Calculated properties

Compound	Space group	System	Functional	Remark	Result	measured
HfS3	-	2D sheet, +1.6% in-plane biaxial strain	DFT-PBEsol	-	IP 5.98 eV	-
LiGaSSe	#187	-	PBE+D3(BJ)	-	ρ_calc 3.529 g cm⁻³; mean distance to the closest neighbouring atom 2.372 Å; unit-cell edge length a 3.533 Å	-
In5AlP4As2	Cm	-	MACE-MPA-0 (machine-learned potential)	-	bulk modulus 68 GPa	-
SnSe	-	sheet, +2% biaxial strain in its plane	DFT-PBE	doubtful	longest center-to-vertex distance in the Se coordination polyhedron 3.390 Å	-
LaLuO3	#12	+1.5% strain applied along the [010] axis	MACE-MPA-0 (machine-learned potential)	-	E(ε) − E(0) 0.979 meV per atom; uniaxial tensile stress (negative in compression) 1.431 GPa	-
Ga3AlO6	#8	under biaxial strain of -1.6% in the (100) plane	DFT-PBE	-	E(ε) − E(0) 4.349 meV per atom; mean in-plane stress (negative in compression) -3.979 GPa	-
MgHg3Zn2Te6	P3m1	-	DFT-PBEsol	-	V/N 32.2 Å3/atom	-
cubic Cu3N	-	-	DFT-r2SCAN	-	V/N 13.7 Å3/atom	volume 13.87 Å³/atom (diffraction)
IrPt2PdSi4	Pm	+2% biaxial strain in the (001) plane	DFT-PBE	-	electronic DOS in a window of about ±0.2 eV centered on the Fermi energy 0.251 states/eV per atom; E(ε) − E(0) 10.14 meV per atom; mean in-plane stress (negative in compression) 5.256 GPa	-
WN	#194	-	DFT-r2SCAN	-	V/N 10.2 Å3/atom	WN (P-6m2): volume 10.23 Å³/atom (diffraction)
Sr2TiNbO6	#123	-	rev-vdW-DF2	-	electronic DOS in a window of about ±0.2 eV centered on the Fermi energy 0.201 states/eV per atom	-
YLuO3	#156	under biaxial strain of -2% in the (0001) plane	DFT-r2SCAN	-	unit-cell edge length a 3.547 Å; lattice parameter c 17.79 Å; ρ_calc 8.017 g cm⁻³; mean distance to the closest neighbouring atom 2.220 Å; smallest first-neighbour distance of oxygen 2.135 Å; longest center-to-vertex distance in the O coordination polyhedron 2.541 Å	-
KCdSb	P4/nmm	-	WC	-	V/N 31.2 Å3/atom	-
In2PAs	#156	+3% (0001) biaxial strain, out-of-plane dimension fixed	DFT (LDA)	doubtful: the gap is so narrow that the bands may be crossed or inverted	calculated smallest direct gap 0.055 eV	-
HfNb2N3	#139	under biaxial strain of +1% in the (110) plane	DFT-r2SCAN	-	electronic DOS in a window of about ±0.2 eV centered on the Fermi energy 0.307 states/eV per atom; E(ε) − E(0) 4.559 meV per atom; mean in-plane stress (negative in compression) 6.372 GPa	-
VTaC2	P4/mmm	-	AM05	-	single-crystal elastic constant C13 114.9 GPa; single-crystal elastic constant C33 762.9 GPa; single-crystal elastic constant C44 186.0 GPa	-